First-principles data

LDA gives Hf2PtS5Se in P3m1, #156 (+1% uniaxial strain along [1-100]) a calculated smallest direct gap of 1.087 eV. HSE06 gives W2Mo4RuRh intermetallic in Pmmm, #47 a density of electronic states g(E) within roughly 0.2 eV on either side of the Fermi level of 0.811 states/eV per atom. DD-r2SCANH+SOC predicts that MgTiO3 in Cmcm has a calculated energy gap of 4.1 eV. When MgTiO3 (R-3) is measured, the band gap is 3.7 eV (298 K). LDA predicts that HfOsIrAl intermetallic in F-43m, #216 (remark: doubtful: the gap is so narrow that the bands may be inverted) has a harmonic mean of the directional hole effective masses of 0.097 mₑ. HSE06+D3 gives indium gallium sulfide (InGaS3) in Cmc21, #36 (+0.75% biaxial strain in the (010) plane) a calculated smallest direct gap of 2.921 eV, an elastic strain energy of 1.015 meV atom⁻¹ and a mean in-plane stress σ∥ (positive = tensile) of 1.022 GPa. In the lab, unstrained InGaS3 (P61) shows a band gap of 2.73 eV (imaging spectroscopic ellipsometry). PBEsol gives LaYGaAl intermetallic in F-43m, #216 (remark: without LO-TO splitting) a top zone-centre optical mode of 234 cm-1. r2SCAN gives Ti2Rh2Co3Ni in Fmmm (+2.4% uniaxial strain along [001]) a lattice constant a of 7.155 Å, a length of lattice vector b of 7.271 Å, a lattice constant c of 7.540 Å, a density of 9.095 g/cm3, an average nearest-neighbor distance ⟨dNN⟩ of 2.550 Å and a shortest Co–X distance (X in the first shell) of 2.550 Å. MS-B86bl predicts that YAlCO in P63mc, #186 has a harmonic mean of the directional hole effective masses of 0.608 mₑ. r2SCAN predicts that CoPdAgIn in Pmmm (+1.5% shear strain between [001] and [010]) has an average nearest-neighbor distance ⟨dNN⟩ of 2.784 Å, a shortest Ag–X distance (X in the first shell) of 2.784 Å and a longest Ag bond length in the first coordination shell of 2.898 Å. N12 predicts that LaCuSb in P63/mmc has a calculated energy gap of 0.0 eV. HSE06 predicts that Sn3Si2Ge in Imm2, #44 (-1% biaxial strain in the (001) plane) has a volume of 27 Å³/atom. PBEsol predicts that calcium gallium selenide (CaGa2Se4) in I422, #97 has a volume of 24 Å³/atom. In experiments on CaGa2Se4 (Fddd), the volume is 25.00 Å³/atom (diffraction). HSE06 gives rhombohedral BiAlO3 a ΔHf of -2.1 eV atom⁻¹. r2SCAN predicts that LaSbO4 in I41/a, #88 has a static εr of 18. r2SCAN predicts that Hf2AlSiGe in Cm has a density of electronic states g(E) within roughly 0.4 eV on either side of the Fermi level of 0.368 states/eV per atom, a frequency of the highest optical mode at Γ in the computed cell of 430.5 cm-1 and a ΔH_mix relative to Hf2AlSi2 (Immm) and Hf2AlGe2 (Immm) of 4.926 meV atom⁻¹. PBEsol on HSE06 bands with spin–orbit coupling predicts that TiSiC2 in R3m has a μh (300 K, directional average) of 49.89 cm2/V·s, a hole mobility perpendicular to the c axis at 300 K of 35.11 cm2/V·s, a hole mobility along the c axis at 300 K of 79.44 cm2/V·s, a hole mobility parallel to the applied stress at 300 K of 79.44 cm2/V·s and an average hole mobility perpendicular to the stress at 300 K of 35.11 cm2/V·s.